Calculated properties

With r2SCAN meta-GGA, we obtain for AgTe3 [Im-3m] (+1.5% uniaxial strain along [111]) a calculated band-gap energy of 0.00 eV. In experiments on unstrained AgTe3 (phase not stated), the band gap is 0 eV (a metal, no gap). Calculations on O3-LiNiO2 with GGA-PBE yield an average volume per atom of 8.6 Å^3/atom. Calculations on Ga4AlP5 [Cm] with SevenNet-0 (machine-learned potential) yield a softest optical mode frequency at q = 0 (negative if unstable) of 82.68 cm^-1. Calculations on O3SnTi [Amm2] (at 10 GPa) with GGA-PBE yield a hole effective mass (harmonic mean over directions) of 0.393 mₑ. Calculations on CHf2N2Nb [I4mm] with r2SCAN meta-GGA yield a calculated band-gap energy of 0.00 eV. Calculations on TiNi2Cu [Fm-3m] with PET-OMat-S (machine-learned potential) yield an elastic tensor component C11 of 142.1 GPa, an elastic tensor component C12 of 183.5 GPa and an elastic tensor component C44 of 102.0 GPa. With GGA-PBE, we obtain for C4Ta3Ti [Pmmm] (+1.5% uniaxial strain along [010]) (remark: doubtful: the k-mesh, or the interpolation on it, may be too coarse) a mean density of states in a window of roughly ±0.2 eV centred on E_F of 0.337 states/eV per atom. Calculations on BiPd [P63/mmc] with WC yield a mean density of states in a window of roughly ±0.2 eV centred on E_F of 0.493 states/eV per atom and a mean Fermi speed of 8.207 10⁵ m/s. With r2SCAN meta-GGA, we obtain for InSb6Sc2Y3 [P3m1] a calculated band-gap energy of 0.00 eV. Calculations on Zr4TiO10 [Immm] with PBE0+D3(BJ)-ATM yield a calculated smallest valence-to-conduction band gap at the same k-point of 4.226 eV. With GW (G0W0 from PBE), we obtain for BiKMg [P4/nmm] a calculated band-gap energy of 0.94 eV. In the lab, it shows a band gap of 0.02 eV (single crystal, 5.2 K, scanning tunnelling spectroscopy). Calculations on BAlNSb [P3m1] (at 4 GPa) with r2SCAN meta-GGA yield a mean density of states in a window of roughly ±0.4 eV centred on E_F of 0.147 states/eV per atom. Calculations on B3Ir2 [C2/m] (+0.75% uniaxial strain along [001]) with GGA-PBE yield an average volume per atom of 10.2 Å^3/atom. Calculations on NbScSn2 [Pmn2_1] with PET-OMat-S (machine-learned potential) yield a softest optical mode frequency at q = 0 (negative if unstable) of 59.60 cm^-1. With GLLB-SC, we obtain for AlCu2GaSe4 [I-4] (-1.5% uniaxial strain along [100]) a hole effective mass (harmonic mean over directions) of 0.299 mₑ. Calculations on GeO4Si [P2_1] (+1.6% biaxial strain in the (001) plane) with revPBE+D3(BJ) (remark: doubtful) yield a hole effective mass (harmonic mean over directions) of 2.857 mₑ. With SevenNet-l3i5 (machine-learned potential), we obtain for thorutite (O6ThTi2) (+1% uniaxial strain along [001]) a strain energy E_s of 0.850 meV/atom and a uniaxial stress (tension positive) of 2.050 GPa. Calculations on SiO2 [Fd-3m] (+1% biaxial strain in the (111) plane) with Tersoff (force field) yield a softest optical mode frequency at q = 0 (negative if unstable) of -257.7 cm^-1. With SevenNet-0 (machine-learned potential), we obtain for MoN2W [P3m1] a heat of formation of -0.37 eV per atom. Calculations on HfO8Zr3 [P-4m2] (+1% biaxial strain in the (001) plane) with GGA-PBEsol yield a cell length a of 3.614 Å, a c lattice constant of 10.29 Å, a density ρ of 7.170 g/cm3, an average nearest-neighbour interatomic distance of 2.081 Å, a minimum distance from O to its nearest neighbors of 2.074 Å and a maximum first-shell bond length around oxygen of 2.084 Å. Calculations on thortveitite-type Ge2In2O7 (at 10 GPa) with GGA-PBE yield a calculated smallest valence-to-conduction band gap at the same k-point of 2.289 eV. As measured, Ge2In2O7 (C2/m) at ambient pressure has a band gap of 4.43 eV. With r2SCAN meta-GGA, we obtain for CrO20Sn9 [C2/m] a magnetization M of 0.07 μB per atom. With PBE+D3(BJ), we obtain for PtTe2 [P-3m1] a cell length a of 4.044 Å, a c lattice constant of 5.080 Å, a density ρ of 10.39 g/cm3 and an average nearest-neighbour interatomic distance of 2.700 Å. As measured, PtTe2 (P-3m1) has a = 4.026, c = 5.221 Å (Cd(OH)2 type, 293 K, X-ray powder diffraction) and a density of 10.16 g/cm³ (moncheite). With GFN1-xTB (tight binding), we obtain for C4GeSi4Sn [Imm2] a softest optical mode frequency at q = 0 (negative if unstable) of 94.47 cm^-1.